Computed values

1. Al2Ni6Gd3 (Im-3m), (111) slab: r2SCAN meta-GGA γ_surf 1.63 J/m2
2. Lu7Y8WO32 (P1), (03-2) slab: r2SCAN meta-GGA (remark: may be polar) γ_surf 0.91 J/m2
3. KBiS2 (R-3m): G0W0@r2SCAN (with r2SCAN's spin-orbit coupling added) calculated lowest direct energy gap at the G0W0 level including spin–orbit interaction 2.11 eV, calculated E_g,dir − E_g (G0W0+SOC) 0.33 eV
4. Nb5Sr4O15 (C2/c): r2SCAN meta-GGA enthalpy of formation -3.13 eV atom⁻¹
5. Dy3Se4 (I-43d): r2SCAN+rVV10 mean atomic volume 22.8 Å3/atom
6. W2MnLiO8 (C2/c), neutral tungsten vacancy, W-rich: r2SCAN+U formation energy E_f 11.19 eV
7. MoCsN2 (Pbcm), neutral nitrogen vacancy, N-rich: r2SCAN meta-GGA formation energy E_f 2.74 eV
8. InPrO3 (Pnma): HSE06 with spin-orbit coupling where it matters, at 300 K (remark: without spin-orbit coupling) density of states effective mass for electrons m_de with the HSE06 hybrid functional 0.39 m_0
9. AgSbTe2 (R-3m), (10-14) slab: r2SCAN meta-GGA WF 4.35 eV
10. kusachiite (CuBi2O4), (001) slab: r2SCAN meta-GGA γ_surf 0.47 J/m2
11. clinopyroxene MgGeO3 (C2/c): HSE06 hybrid DFT calculated minimum direct band gap 4.78 eV, calculated electronic band gap E_g with SOC included 4.64 eV, crystal density 4.40 g/cc, E_hull (compound itself excluded from the hull) -15 meV/atom [experiment: MgGeO3 (Pbca): optical gap 5.68 eV (polycrystal, 295 K, diffuse reflectance); MgGeO3 (ilmenite, R-3): density 4.97 g/cm³]
12. MgFeIr (Cmcm): r2SCAN meta-GGA crystal density 9.96 g/cc, E_hull (compound itself excluded from the hull) 33 meV/atom, E_coh 4.75 eV atom⁻¹, electronic density of states at the Fermi level N(E_F) 0.56 per eV per atom
13. kilchoanite (Ca3Si2O7): r2SCAN meta-GGA bulk modulus 92 GPa
14. AlGa2AsTe3 (Cm), neutral aluminum vacancy: r2SCAN meta-GGA change in total cell magnetization due to one vacancy 0.00 μB
15. Ag4SnSe5 (P-1), (01-1) surface: r2SCAN+rVV10 γ_surf 0.27 J/m2
16. In2Ag2Te3S (C2): r2SCAN meta-GGA total magnetic moment per atom 0.00 Bohr magnetons per atom